DFT results

## TaP [I41md]
PBEsol results
mean atomic volume: 15.5 Å³/atom

## SiSn [P3m1]
PET-OMAD-S (machine-learned potential) results
mean atomic volume: 26.9 Å³/atom

## fcc copper
AM05 results
mean atomic volume: 11.2 Å³/atom
measured: volume = 11.50 Å³/atom (diffraction)

## D019 trititanium aluminide
PET-OMat-S (machine-learned potential) results
mean atomic volume: 16.7 Å³/atom
measured: volume = 16.72 Å³/atom (300 K, diffraction)

## TiCuAl intermetallic [P3m1, #156]
PBEsol results
mean atomic volume: 14.4 Å³/atom

## zincblende cuprous bromide, at 1.5 GPa
r2SCAN results
mean atomic volume: 22.3 Å³/atom
measured: CuBr (F-43m) at ambient pressure: volume = 23.03 Å³/atom (diffraction)

## ordered TaAs0.5P0.5 [P-6m2, #187]
r2SCAN results
mean atomic volume: 16.5 Å³/atom

## B2 MgPd
LDA results
mean atomic volume: 15.0 Å³/atom
measured: volume = 15.19 Å³/atom (diffraction)

## HfSiC2 [R3m], +2.4% biaxial strain in the (0001) plane
SCAN results
mean atomic volume: 13.5 Å³/atom

## nickeline (nickel arsenide)
LDA results
mean atomic volume: 13.5 Å³/atom
measured: volume = 14.07 Å³/atom (diffraction)

## NiCu2Zn intermetallic [P4/mmm, #123]
LDA results
mean atomic volume: 11.0 Å³/atom
measured: volume = 12.01 Å³/atom (diffraction)

## wurtzite gallium(III) nitride [P63mc, #186]
MACE-MPA-0 (machine-learned potential) results
mean atomic volume: 11.7 Å³/atom
measured: volume = 11.52 Å³/atom (diffraction)

## MoSi2-type Ti2Pd, +0.75% biaxial strain in the (001) plane
revPBE results
mean atomic volume: 16.6 Å³/atom
measured: unstrained Ti2Pd (I4/mmm): volume = 16.00 Å³/atom (diffraction)

## B2 MgAg
LDA results
mean atomic volume: 16.9 Å³/atom
measured: volume = 16.85 Å³/atom (diffraction)

## B1 yttrium monoselenide
r2SCAN results
mean atomic volume: 23.9 Å³/atom
measured: volume = 23.19 Å³/atom (diffraction)

## HfZrN2 [P4/mmm]
PBEsol results
mean atomic volume: 11.6 Å³/atom